Computed values

* Rb$_{6}$Te$_{2}$Se (Immm): DFT-LDA Hill shear modulus 6.21 GPa, isotropic Young's modulus in the Voigt–Reuss–Hill (VRH) scheme 16.49 GPa, maximum zone-centre vibrational frequency of the computational cell 107.0 1/cm, ΔH$_{mix}$ relative to Rb$_{2}$Se (Fm$\bar{3}$m) and Rb$_{2}$Te (Fm$\bar{3}$m) 4.877 meV per atom, ν$_{VRH}$ 0.329, longitudinal sound velocity v$_{l}$ (polycrystalline) 2.627 km s⁻¹
* half-Heusler LiAlSi: PET-OMAD-S (machine-learned potential) Hill shear modulus 50.93 GPa, isotropic Young's modulus in the Voigt–Reuss–Hill (VRH) scheme 121.8 GPa, elastic constant C$_{11}$ 126.2 GPa, elastic constant C$_{12}$ 37.14 GPa, elastic constant C$_{44}$ 55.69 GPa, ν$_{VRH}$ 0.196
* InAl$_{2}$P$_{2}$As (I$\bar{4}$m2): GFN1-xTB (tight binding) Hill shear modulus 27.59 GPa, isotropic Young's modulus in the Voigt–Reuss–Hill (VRH) scheme 73.00 GPa, elastic constant C$_{11}$ 111.9 GPa, elastic constant C$_{12}$ 42.00 GPa, elastic constant C$_{13}$ 57.84 GPa, elastic constant C$_{33}$ 82.18 GPa
* AlB2-type tantalum diboride: PET-OMAD-S (machine-learned potential) Hill shear modulus 181.9 GPa, isotropic Young's modulus in the Voigt–Reuss–Hill (VRH) scheme 445.0 GPa, elastic constant C$_{11}$ 521.3 GPa, elastic constant C$_{12}$ 123.1 GPa, elastic constant C$_{13}$ 190.3 GPa, elastic constant C$_{33}$ 372.8 GPa; vs experiment: shear modulus 228 GPa (powder), Young's modulus 550 GPa
* AlB2-type scandium diboride: PET-OMAD-S (machine-learned potential) Hill shear modulus 181.2 GPa, isotropic Young's modulus in the Voigt–Reuss–Hill (VRH) scheme 405.7 GPa, elastic constant C$_{11}$ 472.1 GPa, elastic constant C$_{12}$ 53.68 GPa, elastic constant C$_{13}$ 60.23 GPa, elastic constant C$_{33}$ 328.7 GPa; vs experiment: Young's modulus 480 GPa (experiment quoted from Levchenko et al.)
* zinc-blende GaSb (F-43m), +2.4% biaxial strain in the (001) plane: GGA-PBEsol Hill shear modulus 30.13 GPa, isotropic Young's modulus in the Voigt–Reuss–Hill (VRH) scheme 74.19 GPa, energy relative to the unstrained structure 7.540 meV per atom, mean in-plane stress σ$_{∥}$ (positive = tensile) 1.829 GPa, ν$_{VRH}$ 0.231, longitudinal sound velocity v$_{l}$ (polycrystalline) 3.982 km s⁻¹; vs experiment: unstrained GaSb (F-43m): longitudinal speed of sound 4.3 km/s; unstrained GaSb (cubic, F-43m): Young's modulus 76 GPa (298 K); unstrained GaSb (sphalerite, F-43m): Poisson's ratio 0.3; unstrained GaSb (zincblende, F-43m): shear modulus 35.4 GPa (isotropic polycrystal average)
* wurtzite aluminium arsenide (P6$_{3}$mc): PET-OMAD-S (machine-learned potential) Hill shear modulus 35.32 GPa, isotropic Young's modulus in the Voigt–Reuss–Hill (VRH) scheme 90.76 GPa, elastic constant C$_{11}$ 121.8 GPa, elastic constant C$_{12}$ 52.88 GPa, elastic constant C$_{13}$ 35.53 GPa, elastic constant C$_{33}$ 141.2 GPa; vs experiment: AlAs (F-43m): shear modulus 44 GPa, Young's modulus 116 GPa
* TiNbN$_{2}$ (P$\bar{6}$m2): PET-OMat-S (machine-learned potential) Hill shear modulus 186.6 GPa, isotropic Young's modulus in the Voigt–Reuss–Hill (VRH) scheme 458.2 GPa, elastic constant C$_{11}$ 529.1 GPa, elastic constant C$_{12}$ 151.5 GPa, elastic constant C$_{13}$ 121.0 GPa, elastic constant C$_{33}$ 695.4 GPa
* BN (boron nitride) (P$\bar{6}$m2), initial structure: P$\bar{6}$m2: rev-vdW-DF2 Hill shear modulus 95.12 GPa, isotropic Young's modulus in the Voigt–Reuss–Hill (VRH) scheme 232.2 GPa, relative energy vs. the sphalerite-type polymorph 2.55 meV per atom, ν$_{VRH}$ 0.221; vs experiment: BN (F-43m): Poisson's ratio 0.12 (single crystal, dense-aggregate value from single-crystal elastic constants); BN (cubic, F-43m): shear modulus 405 GPa (polycrystal, 298 K); BN (phase not stated): Young's modulus 83 GPa (ceramic, hot-pressed, 5% porosity)
* HfMoCN (P3m1): PET-OMAD-S (machine-learned potential) Hill shear modulus 161.5 GPa, isotropic Young's modulus in the Voigt–Reuss–Hill (VRH) scheme 405.3 GPa, elastic constant C$_{11}$ 488.8 GPa, elastic constant C$_{12}$ 145.6 GPa, elastic constant C$_{13}$ 145.9 GPa, elastic constant C$_{33}$ 646.9 GPa
* B2 YAu (Pm-3m): PET-OMAD-S (machine-learned potential) Hill shear modulus 34.43 GPa, isotropic Young's modulus in the Voigt–Reuss–Hill (VRH) scheme 91.50 GPa, elastic constant C$_{11}$ 129.0 GPa, elastic constant C$_{12}$ 69.13 GPa, elastic constant C$_{44}$ 37.79 GPa, ν$_{VRH}$ 0.329
* ScInAlN$_{3}$ (P3m1), +3% [0001] uniaxial strain: GGA-PBEsol Hill shear modulus 116.6 GPa, isotropic Young's modulus in the Voigt–Reuss–Hill (VRH) scheme 291.6 GPa, elastic constant C$_{11}$ 392.9 GPa, elastic constant C$_{12}$ 129.1 GPa, elastic constant C$_{13}$ 71.40 GPa
* NiAgCu2 (P4/mmm): MACE-MPA-0 (machine-learned potential) Hill shear modulus 48.00 GPa, isotropic Young's modulus in the Voigt–Reuss–Hill (VRH) scheme 128.1 GPa, elastic constant C$_{11}$ 169.3 GPa, elastic constant C$_{12}$ 103.1 GPa, elastic constant C$_{13}$ 116.9 GPa, elastic constant C$_{33}$ 149.3 GPa
* B2 AlNi (Pm$\bar{3}$m): GGA-PBEsol Hill shear modulus 79.47 GPa, isotropic Young's modulus in the Voigt–Reuss–Hill (VRH) scheme 206.8 GPa, elastic constant C$_{11}$ 224.8 GPa, elastic constant C$_{12}$ 147.9 GPa, elastic constant C$_{44}$ 128.6 GPa, maximum zone-centre vibrational frequency of the computational cell 343.9 1/cm; vs experiment: shear modulus 76 GPa, Young's modulus 184 GPa (293 K), C11 212 GPa (B2, single crystal, 298 K), C12 143 GPa (B2, single crystal, 298 K), C44 113 GPa (β2 (CsCl type), single crystal, 298 K)
* half-Heusler lithium zinc arsenide (F$\bar{4}$3m): GGA-PBEsol Hill shear modulus 43.90 GPa, isotropic Young's modulus in the Voigt–Reuss–Hill (VRH) scheme 106.0 GPa, elastic constant C$_{11}$ 109.8 GPa, elastic constant C$_{12}$ 35.65 GPa, elastic constant C$_{44}$ 49.16 GPa, maximum zone-centre vibrational frequency of the computational cell 372.6 1/cm
* 2H-carborundum, +1% isotropic strain within the (10$\bar{1}$0) plane: GGA-PBEsol Hill shear modulus 182.5 GPa, isotropic Young's modulus in the Voigt–Reuss–Hill (VRH) scheme 423.5 GPa, energy relative to the unstrained structure 3.399 meV per atom, mean in-plane stress σ$_{∥}$ (positive = tensile) 5.361 GPa, ν$_{VRH}$ 0.160; vs experiment: unstrained SiC (hexagonal, P63mc): Young's modulus 400 GPa (single crystal, whisker); unstrained SiC (phase not stated): shear modulus 181 GPa (sublimed, 3.157 g/cm3), Poisson's ratio 0.17 (ceramic grade SiC-1)